Calculations on neutral V_O in Yb₂ScTaO₆ in #14 with DFT-r2SCAN yield a change in total supercell magnetisation on introducing a vacancy of 0.00 Bohr magnetons. With r2SCAN+rVV10, we obtain for a (101̄0) slab of B₃S₃Cl₃ in #176 an E_surf of 0.10 J/m². Calculations on a (112) slab of SrCu₂Si₂ in #139 with DFT-r2SCAN yield an E_surf of 1.04 J/m². Calculations on hexagonal strontium nickelate with r2SCAN+rVV10 yield an average volume per atom of 11.7 Å³ per atom. Calculations on neutral V_Se in PdPtSe₂ in #14 with DFT-r2SCAN yield a change in total supercell magnetisation on introducing a vacancy of 0.00 Bohr magnetons. Calculations on CsCuF4 in Cmc21 with r2SCAN+rVV10 yield a net magnetization of 0.00 μ_B/atom. Calculations on InAlSiO₅ in #62 with DFT-r2SCAN yield a net magnetization of 0.00 μ_B/atom. Calculations on RaCu₉Al₄ in #140 with DFT-r2SCAN yield a shear modulus G of 44 GPa and a Young modulus of 116 GPa. Calculations on Heᵢ in Y₄Hf₄N₉ in #71 with DFT-r2SCAN yield an E_bind (single He interstitial) of -0.39 eV, a relaxation volume of one He interstitial of 1.1 Å3 and a change in total magnetic moment of the cell on adding one He atom of 0.00 Bohr magnetons. With r2SCAN+rVV10, we obtain for Al₂SnTe in #122 an average volume per atom of 30.0 Å³ per atom. With DFT-r2SCAN, we obtain for TiRe₄N₃ in #187 a B0 of 388 GPa. With r2SCAN+rVV10, we obtain for PbBeF₄ (lead tetrafluoroberyllate) in #62 an average volume per atom of 12.4 Å³ per atom. Experiment gives PbBeF4 (Pnma) a volume of 12.91 Å³/atom (diffraction).